First-principles data

Q: What does DFT-r2SCAN give for Zr on the Ti site (ZrTi) (3-fold site) in Ti₃Hf₂N₄ [P3̄m1, #164] (1 in 12)?
A: The electronic density of states near the Fermi level (within about 0.4 eV) is 0.444 states/eV per atom.

Q: What does TM give for Fe2IrRh3Pt3 [Cm] (remark: not the ground state)?
A: The electronic density of states near the Fermi level (within about 0.4 eV) is 1.127 states/eV per atom, the degree of spin polarisation around EF is 2.96 % and the largest on-site spin moment is 2.986 μB.

Task: estimate the OFR2 result for Ga₃Nb₃Ti₇Sb₃ [P6̄2m, #189] (remark: doubtful: the average over energy may be far from the value at the Fermi level itself, and can even change the other way).
Answer: electronic density of states near the Fermi level (within about 0.4 eV) 0.833 states/eV per atom

Q: What does DFT-HSE06 give for Ag on the Zn site (AgZn) in Zn₂YBaGe₂ [P6₃/mmc, #194] (1 in 12)?
A: The electronic density of states near the Fermi level (within about 0.4 eV) is 0.436 states/eV per atom.

Q: What does AM05 give for Au₃Pt [Pmmm, #47]?
A: The electronic density of states near the Fermi level (within about 0.4 eV) is 0.428 states/eV per atom.

Task: estimate the DFT-PBEsol result for a neutral S vacancy in rock-salt LaS [Fm-3m] (32-atom cell).
Answer: electronic density of states near the Fermi level (within about 0.4 eV) 0.601 states/eV per atom

Q: What does r2SCAN+SOC give for Cu substituting for Mg in Mg2ScPd2 [P-3m1] (1 in 12)?
A: The electronic density of states near the Fermi level (within about 0.4 eV) is 0.511 states/eV per atom.

As measured, Pd3Mn (I4/mmm) has an ordered moment of 4 μB (for Mn, give or take 0.2, by neutron diffraction, on a polycrystal).
Q: What does DFT-r2SCAN give for Pd₃Mn [P6₃/mmc, #194]?
A: The electronic density of states near the Fermi level (within about 0.4 eV) is 0.726 states/eV per atom, the degree of spin polarisation around EF is -23.92 % and the largest on-site spin moment is 4.287 μB.